crystal & symmetry & system & theory & calculated smallest direct gap [eV] & expt. \\
\hline
NaB3O5 & P21/c, #14 & - & vdW-DF-cx & 5.39 & - \\
fluorite CdF2 & Fm-3m, #225 & - & LDA & 3.40 & smallest direct gap = 8.7 eV \\
matlockite-type BiOI & - & structure relaxed with r2SCAN+rVV10 & an optimally tuned hybrid with spin-orbit coupling & 2.40 & smallest direct gap = 1.94 eV (298 K, optical absorption) \\
α-CsCl & Pm-3m & on the r2SCAN+rVV10 structure & LC-ωPBE & 12.06 & band gap = 8.3 eV (CsCl type, mostly low-temperature values) \\
KCu4AsS4 & P21 & on the r2SCAN structure & HSE06 & 2.29 & - \\
beta-Ga2O3 & C2/m, #12 & using the r²SCAN-relaxed structure & HSE06 with spin-orbit coupling & 4.20 & smallest direct gap = 4.76 eV (β, monoclinic) \\
Bi3O4Cl & C2/c, #15 & - & AM05 & 2.51 & - \\
rhombohedral CsGeI3 & - & structure relaxed with r2SCAN+rVV10 & HISS & 1.26 & band gap = 1.6 eV \\